| crystal | space group | case | experiment | functional | remark | result |
|---|---|---|---|---|---|---|
| (11-20)-oriented YGaSe2 surface | No. 166 | film thickness 10.1 Å | - | HSE06 | - | electron affinity 3.12 eV |
| KLaGeSe4 | P21 | Br substituting for Se (site 4 of 4), 1 in 16 | - | LDA | doubtful: it includes the strain energy of another functional's geometry | substitution energy E_sub -0.04 eV |
| Nb2PdAl3 | No. 194 | titanium on the niobium site (TiNb), substituted fraction x = 1/12 | - | r2SCAN | - | near-Fermi-level density of states (DOS, window half-width ≈ 0.4 eV) 0.463 states/eV per atom |
| Ca2Cr3O8 | No. 12 | neutral chromium antisite on the calcium site (CrCa), supercell of 26 atoms | - | r2SCAN+rVV10 | - | near-Fermi-level density of states (DOS, window half-width ≈ 0.4 eV) 0.361 states/eV per atom; spin polarization ratio near the Fermi energy 100 %; net μ_spin per cell 16 μB; largest local magnetic moment (spin contribution) 2.447 μB |
| TiV2Sb | P42/mmc | neutral V-on-Ti antisite, 32-atom cell | - | r2SCAN+SOC | - | near-Fermi-level density of states (DOS, window half-width ≈ 0.4 eV) 1.102 states/eV per atom |
| Fe7Co | No. 225 | - | - | HISS | doubtful: it includes the strain energy of another functional's geometry | mixing energy relative to Fe and Co in the Fm-3m structure -1597 meV/atom |
| CdGeN2 | I-42d | (110) surface, 8.6 Å film | - | r2SCAN+D3(BJ) | - | electron affinity 4.53 eV |
| ScAl5N6 | P31m | neutral Al vacancy (site 1 of 2), 36-atom cell | - | optB88-vdW | - | net μ_spin per cell 3.001 μB; largest local magnetic moment (spin contribution) 0.489 μB |
| LaPdAg2In4 | No. 166 | neutral palladium monovacancy (VPd), supercell of 32 atoms | - | r2SCAN+D3(BJ)-ATM | - | near-Fermi-level density of states (DOS, window half-width ≈ 0.4 eV) 0.409 states/eV per atom |
| Y3CuO6 | No. 2 | erbium on the yttrium site (ErY) (6-fold site), substituted fraction x = 1/9 | - | HSE06 | - | calculated HOMO-LUMO gap 2.088 eV; net μ_spin per cell 3 μB; largest local magnetic moment (spin contribution) 2.951 μB |
| PdSeO3 | C2/m | - | a = 6.788, b = 7.03, c = 7.008 Å (single crystal, single-crystal X-ray diffraction, on the paper's own axes) | rVV10 | - | b-axis length 7.054 angstrom; ρ_calc 5.068 g/cm^3; average nearest-neighbour interatomic distance 1.812 angstrom; angle β between the conventional lattice vectors a and c 122.5 °; average bond length from Se to its 3 closest atoms 1.768 angstrom |
| ordered Ba0.5Sr0.5CaCuN | No. 38 | - | - | PET-OMat-S (machine-learned potential) | - | incompressibility 42 GPa |
| BaRhCu2 | - | (11-20) film, about 8 Å thick (on the ordered crystal's own axes), with Ni for the outermost Cu | - | PBEsol | - | WF 3.44 eV |
| NbWIr6 | No. 187 | neutral hydrogen interstitial (H_{i}), supercell of 24 atoms | - | HISS | - | near-Fermi-level density of states (DOS, window half-width ≈ 0.4 eV) 0.343 states/eV per atom |
| Co11Si5 | No. 221 | - | - | r2SCAN | - | near-Fermi-level density of states (DOS, window half-width ≈ 0.4 eV) 0.538 states/eV per atom; spin polarization ratio near the Fermi energy -34.34 %; largest local magnetic moment (spin contribution) 1.766 μB |
| Hf3Co2CuAu2 | No. 40 | - | - | PET-OMat-S (machine-learned potential) | - | GH 54.57 GPa; VRH-averaged elastic modulus E 145.8 GPa; maximum zone-centre vibrational frequency of the computational cell 213.3 cm⁻¹; formation energy referenced to the P-62m phases of Hf3Co2Au3 and Hf3Co2Cu3 -7.984 meV/atom; Poisson's ratio (Voigt–Reuss–Hill average) 0.336; longitudinal sound velocity vl (polycrystalline) 3.980 km s⁻¹ |
| rock-salt AgF | Fm-3m | (001) surface, 4.9 Å film | - | PBEsol | - | surface energy 0.28 J m⁻² |
| PbAl2ZrO6 | P-3m1 | (11-20) surface, 3.4 Å film | - | WC | doubtful: it includes the strain energy of another functional's geometry | surface energy 0.60 J m⁻² |
| Cu2MnZrS4 | No. 42 | - | - | BEEF-vdW | - | largest local magnetic moment (spin contribution) 4.039 μB |
| (110)-oriented CoPt3 surface | No. 47 | film thickness 8.8 Å | - | PBEsol+SOC | - | WF 5.54 eV |
| (010)-oriented Fe6PdNi5 surface | No. 65 | film thickness 10.6 Å | - | EAM (force field) | - | surface energy 1.71 J m⁻² |
| MgZnO2 | P-4m2 | (100) surface, 14.6 Å film | - | r2SCAN | - | electron affinity 3.42 eV |
| TiCo | - | slab model of the (001) surface, approximately 8 Å thick | - | vdW-DF-cx | - | near-Fermi-level density of states (DOS, window half-width ≈ 0.2 eV) 0.889 states/eV per atom |
| MgZn2Se3 | No. 119 | neutral magnesium monovacancy (VMg), supercell of 30 atoms | - | r2SCAN | - | calculated largest spacing between adjacent energy levels near the Fermi level 2.001 eV; calculated HOMO-LUMO gap 0.000 eV |